Simulation summary

r²SCAN+rVV10 gives C6H16N6O10Zn (#15) a volume of 9 Å³ per atom.
r²SCAN+rVV10 gives Na2MnPa2Se6 (C2/m) a volume of 27 Å³ per atom.
r2SCAN meta-GGA gives Hf4AlGe (#124) a volume of 20 Å³ per atom.
r2SCAN meta-GGA predicts that ScZr4P5 (#139) has a volume of 19 Å³ per atom.
r2SCAN meta-GGA predicts that Mg5Pd4Pt (#123) has a volume of 16 Å³ per atom.
r2SCAN meta-GGA gives Sc3Pd5Ag (P63/mcm) a volume of 17 Å³ per atom.
r²SCAN+U+rVV10 predicts that Ag4CuCl7 (#8) has a volume of 21 Å³ per atom.
r²SCAN+U+rVV10 gives Hg3MnBr8 (R-3m) a volume of 29 Å³ per atom.
r²SCAN+rVV10 predicts that MgGa2Se4 (R-3m) has a volume of 24 Å³ per atom.
r²SCAN+U gives Co3Sn(PO4)4 (Pm) a volume of 11 Å³ per atom.
r²SCAN+rVV10 gives Ba2(CN2)Cl2 (#12) a volume of 24 Å³ per atom.
r2SCAN meta-GGA gives Ca3Mg2Ga4 (#12) a volume of 24 Å³ per atom.
r²SCAN+rVV10 gives NpHI2 (#8) a volume of 28 Å³ per atom.
r2SCAN meta-GGA predicts that CaSn3 (#221) has a volume of 27 Å³ per atom. Experimentally, it has a volume of 26.49 Å³/atom (diffraction).
r2SCAN meta-GGA gives RbKAu2F8 (I-4) a volume of 17 Å³ per atom.
r2SCAN meta-GGA predicts that DyTm5N6 (#12) has a volume of 14 Å³ per atom.